First-principles data

At the SCAN level, orthorhombic BaTiO$_3$ (remark: doubtful) shows a hole effective mass (harmonic mean over directions) of 1.250 mₑ. According to PBE+D3(BJ), AuCu$_2$I$_3$ [P3m1] (+2.4% uniaxial strain along [11-20], other dimensions held) (remark: doubtful: the differences between the cells may be largely numerical noise or rounding) has a hole effective mass (harmonic mean over directions) of 0.341 mₑ. According to rVV10, cubic WO$_3$ (remark: doubtful) has a hole effective mass (harmonic mean over directions) of 1.774 mₑ. At the DFT-LDA level, double perovskite Cs$_2$AgSbBr$_6$ [Fm$\bar{3}$m] shows a hole effective mass (harmonic mean over directions) of 0.280 mₑ. At the WC level, HfSi$_2$O$_6$ [C222] (remark: doubtful) shows a hole effective mass (harmonic mean over directions) of 1.905 mₑ. According to GGA-PBEsol, WO2Cl2 [Pmc21] (-2% uniaxial strain along [100]) (remark: doubtful) has a hole effective mass (harmonic mean over directions) of 1.634 mₑ. According to PBE+D3(BJ), CdSnZn2O4 [Imm2] has a hole effective mass (harmonic mean over directions) of 0.374 mₑ. At the PBE+D3(BJ) level, PbSnO2 [P4mm] (-2% uniaxial strain along [001]) shows a hole effective mass (harmonic mean over directions) of 2.056 mₑ, an energy relative to the unstrained structure of 1.001 meV per atom and a tension-positive uniaxial stress of -0.623 GPa. According to PBE+D4, Cd6S3Se2Te [Cm] (-1.5% uniaxial strain along [001], other dimensions held) has a hole effective mass (harmonic mean over directions) of 0.261 mₑ. At the GFN1-xTB (tight binding) level, 2H-WSe$_2$ [P6$_3$/mmc] (+4.5% shear strain between [1-100] and [0001]) shows a hole effective mass (harmonic mean over directions) of 0.771 mₑ, an energy relative to the unstrained structure of 1.860 meV per atom and a σ$_{shear}$ of 0.626 GPa. In experiments on WSe2 (monolayer, P63/mmc), the hole mass is 0.45 m_e (monolayer, temperature dependence of Shubnikov-de Haas oscillation amplitude). At the GGA-PBE level, a two-dimensional (2D) nanosheet of HfZrSeS$_3$O$_2$ (+2% biaxial strain in its plane) shows a hole effective mass (harmonic mean over directions) of 0.470 mₑ, an energy relative to the unstrained structure of 6.495 meV per atom and a mean normal membrane stress (tension positive) of 2.346 N/m. According to GGA-PBE, Ba$_2$SnTiO$_6$ [Amm2] (+1.5% uniaxial strain along [001], other dimensions held) (remark: doubtful) has a hole effective mass (harmonic mean over directions) of 1.112 mₑ. According to GGA-PBE, KFeCr$_2$O$_8$ [C2/m] (+1% biaxial strain in the (001) plane) has a hole effective mass (harmonic mean over directions) of 2.868 mₑ, a largest single-site spin moment (m$_{max}$) of 3.887 μB, an energy relative to the unstrained structure of 0.608 meV per atom and a mean in-plane stress (negative in compression) of 0.791 GPa. At the DFT-LDA level, LiInO2 [P63/mmc] (remark: doubtful) shows a hole effective mass (harmonic mean over directions) of 1.732 mₑ. At the GGA-PBEsol level, TiGeSi$_2$O$_8$ [P3m1] (at 5 GPa) shows a hole effective mass (harmonic mean over directions) of 1.852 mₑ. At the GGA-PBEsol level, SnGeTi2O8 [P3] (remark: doubtful) shows a hole effective mass (harmonic mean over directions) of 3.307 mₑ. According to r²SCAN, Mg2CdZnO4 [Pm] has a hole effective mass (harmonic mean over directions) of 0.951 mₑ. According to GGA-PBEsol, Cs$_6$OCl$_4$ [R$\bar{3}$c] (remark: doubtful) has a hole effective mass (harmonic mean over directions) of 5.522 mₑ. According to mBJ, PbCdS2 [P3m1] (remark: doubtful) has a hole effective mass (harmonic mean over directions) of 0.927 mₑ. According to GGA-PBEsol, LuIn2GaO6 [R3] has a hole effective mass (harmonic mean over directions) of 2.529 mₑ. According to AM05, MgBi$_2$HfO$_6$ [R3] (remark: doubtful) has a hole effective mass (harmonic mean over directions) of 1.681 mₑ. According to r²SCAN, B$_4$N$_3$P [P$\bar{4}$3m] has a hole effective mass (harmonic mean over directions) of 0.410 mₑ, an isotropic shear modulus μ (Hill approximation) of 274.9 GPa, a VRH Young's modulus of 627.1 GPa, an elastic stiffness c11 of 597.7 GPa and an elastic stiffness c12 of 137.0 GPa. At the r²SCAN level, SnGeO4 [P321] (at 0.5 GPa) (remark: doubtful: two programs disagree under PBEsol) shows a hole effective mass (harmonic mean over directions) of 1.440 mₑ. At the optB88-vdW level, Ge3Sn3N8 [Pm] (remark: doubtful: the gap is so narrow that the bands may be inverted) shows a hole effective mass (harmonic mean over directions) of 0.661 mₑ. At the DFT-LDA level, PbMg4Se5 [Imm2] (on the lattice of PbCd4Se5) (remark: doubtful) shows a hole effective mass (harmonic mean over directions) of 3.545 mₑ. According to GLLB-SC, PbGeO2 [Cm] (at 8 GPa) (remark: doubtful) has a hole effective mass (harmonic mean over directions) of 1.909 mₑ. According to r2SCAN+D3(BJ), NaO [Immm] (-2.4% biaxial strain in the (010) plane) has a hole effective mass (harmonic mean over directions) of 2.662 mₑ, an energy relative to the unstrained structure of 5.339 meV per atom and a mean in-plane stress (negative in compression) of -2.778 GPa. According to TPSS, ZrPCl [P$\bar{4}$m2] has a hole effective mass (harmonic mean over directions) of 0.832 mₑ. At the PBE+D3(BJ) level, SnTeO$_4$ [Cmmm] shows a hole effective mass (harmonic mean over directions) of 0.626 mₑ. According to GGA-PBE, SiGe [C2/c] (at 0.5 GPa) has a hole effective mass (harmonic mean over directions) of 0.141 mₑ. At the optB88-vdW level, ordered SnZr$_{0.5}$Ti$_{0.5}$O$_3$ [Pmm2] (+2% uniaxial strain along [001]) (remark: doubtful) shows a hole effective mass (harmonic mean over directions) of 0.573 mₑ. At the GGA-PBE level, LaLuAl2O6 [P-3m1] (+0.75% biaxial strain in the (11-20) plane) shows a hole effective mass (harmonic mean over directions) of 1.910 mₑ, an energy relative to the unstrained structure of 0.854 meV per atom and a mean in-plane stress (negative in compression) of 1.550 GPa.